formula & space group & system & theory & remark & result & experiment \\
\hline
MoSTe & P63mc & two-dimensional crystal, 3 monolayers & LDA & - & cleavage energy 0.53 J/m² & - \\
ordered HgS0.5Se0.5 & P3m1 & (11-20)-oriented surface, 8.5-Å-thick slab & PBE+D3 & doubtful: it includes the strain energy of another functional's geometry & surface energy 0.28 J/m² & - \\
ordered Si1.5Sn0.5C & P3m1 & (11-20)-oriented surface, 3.5-Å-thick slab & SevenNet-0 (machine-learned potential) & - & surface energy 0.37 J/m² & - \\
CoPt & - & film, in (001) orientation,, approximately 9 Å thick, {311} in cubic notation, with palladium replacing the outermost platinum & PBEsol & - & work function 4.88 eV & - \\
Li3AuH4O4 & Cm & two-dimensional crystal, 2 monolayers & PBE+D3(BJ) & - & cleavage energy 1.24 J/m² & - \\
B2NP & R3m & (11-20)-oriented surface, 7.2-Å-thick slab & LDA & - & ionization energy 5.18 eV & - \\
TaWMo & Fmm2 & (100)-oriented surface, 8.0-Å-thick slab & PBEsol & doubtful: it includes the strain energy of another functional's geometry & surface energy 3.80 J/m² & - \\
Ge3Si & P3m1 & neutral Si-on-Ge antisite (next to 3 Ge and 1 Si), 36-atom cell, Ge-rich & LDA & doubtful: it includes the strain energy of another functional's geometry & formation energy -0.09 eV & - \\
Bi2InSbS2Te4 & Pm & sheet, 3 layers & PBE+D3(BJ) & doubtful & electron affinity 4.39 eV & - \\
SrCu2O2 & Fddd & - & PBE+D3(BJ) & - & computed widest gap near the Fermi level 1.726 eV; computed gap between filled and empty levels 1.726 eV & SrCu2O2 (I41/amd): band gap 3.3 eV (298 K) \\
Pb2ClI3 & P3m1 & neutral H interstitial, 36-atom cell & PBE+D3(BJ) & - & net spin moment of the cell 1 μB; largest spin moment on one atom 0.147 μB & - \\
Al2NP & R3m & (11-20)-oriented surface, 6.9-Å-thick slab & HSE06 & - & computed smallest direct gap 2.226 eV & - \\
HfTaSe4 & C2/m & sheet, 2 layers & LDA & - & work function 5.13 eV & - \\
Mo2Se3Te & P3m1 & - & HSE06@PBE & - & computed widest gap near the Fermi level 1.042 eV; computed gap between filled and empty levels 1.042 eV & Mo2Se3Te (alloy, P63/mmc): optical gap 1.42 eV (1 layer, photoluminescence peak) \\
KLi2PS4 & I-42m & (100) surface, 9.8 Å film & PBE & - & surface energy 0.26 J/m² & - \\
CoNiSi4 & R-3m & neutral Co self-interstitial (Co_i), 24-site supercell & SCAN & - & density of states within about 0.4 eV of the Fermi level 0.188 states/eV per atom & - \\
Al3PSb2 & Imm2 & - & PBEsol & - & formation energy -0.23 eV per atom & - \\
ordered W0.75Mo0.25 & Immm & (010)-oriented surface, 8.9-Å-thick slab & PBEsol & - & mean distance to the nearest neighbour 2.665 Å; distance between the film's outermost nuclei 6.549 Å; shortest distance between two atoms 2.657 Å & - \\
TiS2 & Pca21 & - & r2SCAN & - & computed band gap 0.54 eV & TiS2 (1T, P-3m1): band gap 0.17 eV \\
ordered Cd0.25Hg0.5Zn0.25S & Amm2 & - & SevenNet-l3i5 (machine-learned potential) & - & volume 25.0 Å³ per atom & - \\
β-tin Si & - & (001)-oriented surface, 7.9-Å-thick slab & PBEsol & - & computed band gap 0.00 eV & bulk Si (phase not stated): band gap 1.12 eV (indirect, intrinsic) \\
ScInGaN3 & P3m1 & Zn incorporated on the Ga sublattice (Zn_Ga), sublattice concentration 1/4 & PBE & - & substitution energy 2.08 eV & - \\
ZrTaSnSe4S2 & - & sheet & r2SCAN & - & work function 5.54 eV & - \\
Sc2InN3 & Pmmm & - & PBEsol & - & formation energy -1.30 eV per atom & - \\